Calculated properties

Q: What does PBE+D3(BJ) give for W4Se5Te3 [P3m1]?
A: The unit-cell edge length a is 3.360 Å, the lattice parameter c is 26.31 Å, the density is 9.764 g/cm3 and the avg. NN distance rNN is 2.588 Å.

Task: estimate the GGA-PBEsol result for trigonal ordered In0.5Ga0.5N [P3m1] (biaxially strained by -3% in the (11-20) plane).
Answer: elastic strain energy 21.84 meV per atom and direction-averaged in-plane stress σip (positive for tension) -8.489 GPa

Task: estimate the r2SCAN+D3(BJ) result for GaAlP2 [R3m] (-3% biaxial strain in the (0001) plane).
Answer: min. optical phonon freq. at Γ (imag. as negative) 83.11 cm-1, mean high-frequency relative permittivity 10.49 and polarization-averaged long-wavelength refractive index 3.238

Task: estimate the HSE06@PBE result for rhombohedral Li2NbBiO6 [R3] (uniaxial strain ∥ [1-100]: -1.6%).
Answer: computed electronic band gap 2.93 eV

Task: estimate the Stillinger-Weber (force field) result for trigonal ordered HgS0.5Se0.5 [P3m1] (+2.4% biaxial (0001) strain at constant perpendicular cell length).
Answer: min. optical phonon freq. at Γ (imag. as negative) 49.78 cm-1

Q: What does GGA-PBE give for cubic CaTiO3 [Pm-3m]?
A: The min. optical phonon freq. at Γ (imag. as negative) is -144.9 cm-1 and the mean high-frequency relative permittivity is 6.288.
In experiments on CaTiO3 (Pnma), the electronic permittivity is 6 (from n squared).

Q: What does GGA-PBEsol give for orthorhombic Pb3ZrTi2O9 [Cmmm] (at 4 gigapascals)?
A: The computed minimum direct band gap is 2.062 eV.

Task: estimate the GGA-PBEsol result for argutite (GeO2) (uniaxial strain ∥ [001]: -1%) (remark: without LO-TO splitting).
Answer: ω_max(Γ) 820 cm-1
As measured, unstrained GeO2 (rutile-type, P42/mnm) has a highest zone-centre phonon of 873 cm⁻¹ (300 K, micro-Raman spectroscopy).

Task: estimate the GFN1-xTB (tight binding) result for monoclinic RuCo2NiSi8 [C2/m] (biaxially strained by +2% in the (100) plane).
Answer: atomic volume 14.8 Å^3/atom

Task: estimate the GGA-PBEsol result for tetragonal MnCoNi6 [P4/mmm] (biaxially strained by -1.6% in the (001) plane).
Answer: spin polarization P close to the Fermi level -65.15 %, largest on-site spin moment 3.104 μ_B, elastic strain energy 5.779 meV per atom and direction-averaged in-plane stress σip (positive for tension) -5.136 GPa

Task: estimate the r²SCAN result for TiTaO4 [Cmmm].
Answer: net spin moment 0.13 μB per atom

Task: estimate the RPBE result for NiAs-type MoN [P6_3/mmc] (biaxially strained by +2.25% in the (0001) plane).
Answer: density of states within about 0.2 eV of the Fermi energy 0.479 states/eV per atom and average electron speed at the Fermi level 6.767 10⁵ m/s

Q: What does r²SCAN give for lonsdaleite Si (biaxially strained by -0.75% in the (0001) plane) (remark: without LO-TO splitting)?
A: The ω_max(Γ) is 521 cm-1.
In experiments on unstrained Si (4-layer polytype, P63/mmc), the highest zone-centre phonon is 516 cm⁻¹ (powder, Raman at room temperature).

Task: estimate the PET-MAD-S 1.6 (machine-learned potential) result for trigonal WRu3N4 [P-3m1].
Answer: atomic volume 10.2 Å^3/atom

Task: estimate the DFT-LDA result for trigonal SrMg2CaH8 [P-3m1].
Answer: atomic volume 15.4 Å^3/atom

Q: What does PW91 give for scheelite-type YCrO4 (biaxially strained by -1% in the (001) plane)?
A: The density of states within about 0.4 eV of the Fermi energy is 0.356 states/eV per atom, the spin polarization P close to the Fermi level is 94.18 % and the largest on-site spin moment is 0.908 μ_B.

Task: estimate the rev-vdW-DF2 result for monoclinic W2SSe2Te [Cm] (+3.6% [001]/[010] shear strain).
Answer: elastic strain energy 6.280 meV per atom and shear component of the stress tensor 2.619 GPa

Task: estimate the r2SCAN+rVV10 result for rhombohedral TaNbMo2O11 [R3m].
Answer: computed minimum direct band gap 2.804 eV

Q: What does PET-OMAD-S (machine-learned potential) give for cubic Rb2InCuCl6 [Fm-3m] (biaxially strained by -2.4% in the (001) plane)?
A: The elastic strain energy is 4.931 meV per atom and the direction-averaged in-plane stress σip (positive for tension) is -1.513 GPa.

Q: What does GGA-PBE give for rhombohedral InGaAl2S6 [R3]?
A: The electron effective mass is 0.16 m_e.

Task: estimate the PET-OMat-S (machine-learned potential) result for orthorhombic Fe2RuPd [Pmmm].
Answer: E_f 0.11 eV/atom

Task: estimate the GGA-PBEsol result for InGaAl6N8 [C2/m].
Answer: electron effective mass 0.35 m_e

Q: What does GGA-PBEsol give for orthorhombic LuVHg [Fmm2] (biaxially strained by -2% in the (010) plane)?
A: The net spin moment is 0.00 μB per atom.

Task: estimate the optB88-vdW result for rhombohedral ordered InSe0.5S0.5 [R3m] (biaxially strained by -0.75% in the (0001) plane).
Answer: min. optical phonon freq. at Γ (imag. as negative) 40.96 cm-1